First-principles data

1. ZnSn3O4 (space group P4mm), at 4.5 GPa: DFT (LDA) calculated minimum direct band gap 1.423 eV
2. InBNP (space group P3m1), P = 8 GPa: DFT (PBEsol) (remark: without LO-TO splitting) highest-frequency Γ mode without LO–TO splitting 973 1/cm
3. ordered In0.75Ga0.25Se0.75S0.25 (space group P3m1), +3% biaxial strain parallel to (0001): r²SCAN+rVV10 min. optical phonon freq. at Γ (imag. as negative) 20.63 1/cm
4. ordered Ga0.5Al0.5N (space group P3m1), P = 12 GPa: GW (G0W0 from PBE) calculated bandgap 4.79 eV
5. ordered Zn3P1.5As0.5 (space group R-3m): PET-MAD-S 1.6 (machine-learned potential) formation energy -0.09 eV atom⁻¹
6. Ag2ClI (space group R-3m): GFN1-xTB (tight binding) volume per atom 25.2 A^3/atom
7. GaAs (space group I4mm), P = 1.5 GPa: hybrid DFT (HSE06) calculated bandgap 0.00 eV [lab value: GaAs (phase not stated) at ambient pressure: band gap 1.43 eV (near room temperature)]
8. Cu2O (space group Pn-3m), +2.4% biaxial strain in the (111) plane: optB88-vdW strain energy 0.473 meV per atom, average in-plane normal stress (+ tensile, − compressive) 0.023 GPa
9. cubic perovskite PbSnO3 (space group Pm-3m): RPBE (remark: without LO-TO splitting) highest-frequency Γ mode without LO–TO splitting 618 1/cm
10. CsSnI2Br perovskite (space group P4/mmm): PET-MAD-S 1.6 (machine-learned potential) polycrystalline shear modulus in the Voigt-Reuss-Hill approximation 8.55 GPa, Young's modulus (Voigt–Reuss–Hill average) 22.01 GPa, C11 39.27 GPa, C12 4.02 GPa, C13 6.85 GPa, C33 41.76 GPa
11. ScTaN2 (space group P6_3/mmc), applied [11-20]–[0001] shear of +0.75%: MACE-MPA-0 (machine-learned potential) strain energy 0.356 meV per atom, shear stress component 1.400 GPa
12. HfZrO4 (space group R-3m), at 1.5 GPa: DFT (PBEsol) min. optical phonon freq. at Γ (imag. as negative) 109.0 1/cm
13. HfCo5NiGe6 (space group Cmm2), +2.25% uniaxial strain along [100], other dimensions held: DFT (PBEsol) net magnetic moment μ 0.04 μ_B/atom
14. MgSiO3 (space group C2/m), +2% biaxial strain parallel to (001): PBE+D3(BJ) calculated minimum direct band gap 4.455 eV [lab value: unstrained MgSiO3 (enstatite, Pbca): band gap 8.8 eV (300 K, normal-incidence specular reflectance)]
15. Sc2SeTe2, 2D sheet: hybrid DFT (HSE06) (remark: doubtful) CBM depth below vacuum 4.40 eV
16. orthorhombic CaCl2 (space group Pnnm): DFT (PBEsol) average ε_∞ 2.854, long-wavelength refractive index n_∞ averaged over polarisation directions 1.689 [lab value: refractive index 1.52 (at 589 nm, 298 K)]
17. Lu2GaYO6 (space group P-6m2): MACE-MPA-0+D3(BJ) (machine-learned potential) B_0 153 GPa
18. LuF3 (space group P-3m1), +3% shear strain between [1-100] and [11-20]: PBEsol+D3(BJ) strain energy 2.307 meV per atom, shear stress component 1.847 GPa
19. TiO2 (space group Fd-3m): DFT (r2SCAN) volume per atom 12.2 A^3/atom [lab value: TiO2 (P42/mnm): volume 10.39 Å³/atom (300 K, diffraction)]
20. Na6SiSe (space group P-6m2): DFT (LDA) volume per atom 25.1 A^3/atom
21. Ba2H3NO6 (space group P-62m), at the lattice parameters of Sr2H3NO6: GW (G0W0 from PBE) calculated minimum direct band gap 5.154 eV
22. Al4HfZrC5 (space group R3m): DFT (r2SCAN) lattice parameter a 3.328 Å, length of lattice vector c 40.89 Å, theoretical density 5.561 g/cm^3, mean nearest-neighbour (NN) spacing 2.082 Å, min. C–1NN distance 1.933 Å, longest C–neighbour distance in the first coordination sphere 2.377 Å
23. CrO2 (space group P4_2nm): DFT (PBE) (remark: not the ground state) DOS near E_F (about ±0.4 eV) 0.528 states/eV per atom, max. atomic spin moment m_s 1.557 μB
24. CuCoPtNi (space group Pmmm), -1.5% biaxial strain parallel to (100): DFT (PBE) net magnetic moment μ 0.64 μ_B/atom